First-principles data

Formula, Space group, Method, Result, lab value
SrMn2O4, P21/m, r2SCAN+U+rVV10, calculated min. direct gap 2.06 eV, -
BCN, P3m1, HSE06, calculated min. direct gap 6.60 eV; ρ_calc 3.54 g/cm^3; E_compound − E_competing phases 140 meV per atom, "BCN (hexagonal): density = 2.257 g/cm³ (powder, X-ray density, sample 1 of 3, X-ray diffraction)"
monoclinic Lu3Ta2O9(OH), Cc, r2SCANh, calculated min. direct gap 4.96 eV; calculated fundamental gap including spin–orbit effects 4.74 eV; ρ_calc 9.01 g/cm^3; E_compound − E_competing phases 48 meV per atom, -
(S6)(NH3), P1, rev-vdW-DF2, ρ_calc 1.96 g/cm^3; E_compound − E_competing phases 72 meV per atom, -
NaBF4, P21/m, r2SCAN, volume per atom 12 Å³/atom, NaBF4 (Cmcm): volume = 12.11 Å³/atom (diffraction)
cubic thallium hexafluorogermanate, Fm-3m, r2SCAN+rVV10, rigidity modulus 7 GPa; modulus of elasticity in tension 20 GPa, -
tetragonal LaPd2As2, P4/mmm, r2SCAN, ρ_calc 8.39 g/cm^3; E_compound − E_competing phases 69 meV per atom; atomisation energy per atom 4.52 eV atom⁻¹; N(E_F) 0.32 per eV per atom, -
Ti2AsTe2, P-3m1, r2SCAN+rVV10, ΔE_f -0.9 eV atom⁻¹, -
monoclinic KBOS, C2, PBE, ρ_calc 1.71 g/cm^3; atomisation energy per atom 4.93 eV atom⁻¹, -
rhombohedral ordered BSe0.5S0.5, R3m, HSE06, calculated min. direct gap 4.08 eV, -
monoclinic Sr2As2O3Se2, C2/c, r2SCAN, ρ_calc 4.24 g/cm^3; atomisation energy per atom 4.22 eV atom⁻¹, -
monoclinic sodium hydrogen selenide, Cc, "r2SCAN, for its lowest face", specific surface energy 0.16 J m⁻², -